Calculated properties

* Cd$_3$S$_2$Te (P3m1, No. 156): r²SCAN calculated band gap 0.3 eV
* ordered In$_{0.25}$Ga$_{0.75}$P$_{0.75}$As$_{0.25}$ (P3m1, No. 156): revPBE calculated band gap 0.7 eV
* cadmium indium aluminum oxide (Cd$_3$InAlO$_6$) (R3m, No. 160), in the unit cell of Zn$_3$InAlO$_6$: RPBE calculated band gap 0.6 eV
* SiS2-type beryllium dichloride, +1.5% strain applied along the [001] axis: PBE0@PBE calculated band gap 8.6 eV
* ordered BaZr$_{0.5}$Ti$_{0.5}$O$_3$ (Fm-3m, No. 225), under biaxial strain of -1.6% in the (110) plane: GGA-PBEsol calculated band gap 2.3 eV; vs lab value: unstrained BaZr0.5Ti0.5O3 (alloy, Pm-3m): band gap = 3.3 eV (diffuse reflectance)
* CsRbZrF6 (P3m1): AM05 calculated band gap 7.1 eV
* tin zirconium oxide (SnZrO$_3$) (R3m, No. 160), under biaxial strain of -1% in the (0001) plane: HSE06 calculated band gap 3.7 eV
* ScInN2 (P3m1), -3% biaxial strain in the (0001) plane, other dimensions held: GW (G0W0 from PBE) calculated band gap 2.4 eV
* altaite (lead monotelluride): B3LYP calculated band gap 1.8 eV; vs lab value: band gap = 0.32 eV (rock salt, 300 K, earlier experiment)
* BiSb (bismuth antimonide) (P6$_3$mc, No. 186): GGA-PBE calculated band gap 0.0 eV
* In$_4$AlGaSe$_3$S$_3$ (Cm, No. 8): LDA calculated band gap 1.2 eV
* NbWS$_2$Se$_2$ (P3m1, No. 156), under biaxial strain of -0.8% in the (0001) plane: LDA calculated band gap 0.0 eV
* YGe$_2$SbTe$_5$ (P3m1, No. 156): HSEsol calculated band gap 0.8 eV
* SiGeO4 (Cmmm): GGA-PBEsol calculated band gap 2.7 eV
* Cd3In2O6 (R3m): mBJ calculated band gap 1.8 eV
* orthorhombic zinc germanium dinitride, under biaxial strain of +2% in the (001) plane: HSE06@PBE calculated band gap 2.8 eV; vs lab value: unstrained ZnGeN2 (Pna21): band gap = 3.3 eV (approximate value)